First-principles data

formula, space group, system, measured, theory, remark, result
AgInMo2O8, "I-4, no. 82", P = 20 GPa, "AgInMo2O8 (phase not stated): optical gap 2.25 eV (powder, nanostructure, hydrothermal nanosheets, UV-vis diffuse reflectance)", DFT-PBE, -, calculated energy band gap 0.64 eV
LaFe2BiO6, "R32, no. 155", -, -, PET-OMat-S (machine-learned potential), -, average volume per atom 12.4 Å³/atom
CsFe2Se3, "Cmcm, no. 63", -, "ordered moment 1.71 μB (for Fe, at 4 K, by neutron diffraction, on a single crystal)", AM05, not the ground state, average DOS within approximately ±0.4 eV of the Fermi level 0.782 states/eV per atom; spin polarization near the Fermi level 19.73 %; max. atomic spin moment ms 2.568 Bohr magnetons
SbPbS2, "P6_3/mmc, no. 194", -, -, PET-OMAD-S (machine-learned potential), -, average volume per atom 26.2 Å³/atom
CuCrO2, "C2/m, no. 12", +1% (001) biaxial strain, -, hybrid DFT (HSE06), -, total magnetic moment per atom 0.00 Bohr magnetons per atom
NbRu2Al, "P4/mmm, no. 123", -, -, DFT (r2SCAN), -, average DOS within approximately ±0.2 eV of the Fermi level 0.272 states/eV per atom
In2NP, "P3m1, no. 156", -, -, MACE-MPA-0 (machine-learned potential), -, average volume per atom 20.6 Å³/atom
Mg4InSb, "R-3m, no. 166", -, -, PBE+D3(BJ), doubtful: it includes the strain energy of another functional's geometry, formation enthalpy -0.14 eV per atom
Ta2NbPO2, "Pm, no. 6", -, -, DFT-PBEsol, -, average DOS within approximately ±0.2 eV of the Fermi level 0.387 states/eV per atom
NbWS3Se, P3m1, -1.5% biaxial strain in the (0001) plane, -, rev-vdW-DF2, -, average volume per atom 18.7 Å³/atom
RuPt, "P-6m2, no. 187", -, -, r²SCAN+SOC, -, average DOS within approximately ±0.2 eV of the Fermi level 1.286 states/eV per atom; average vF 3.580 10⁵ m/s
RuFe, "Cmmm, no. 65", P = 16 GPa, -, LDA (VWN), -, average DOS within approximately ±0.2 eV of the Fermi level 1.336 states/eV per atom; average vF 3.788 10⁵ m/s; spin polarization near the Fermi level -10.02 %; max. atomic spin moment ms 2.401 Bohr magnetons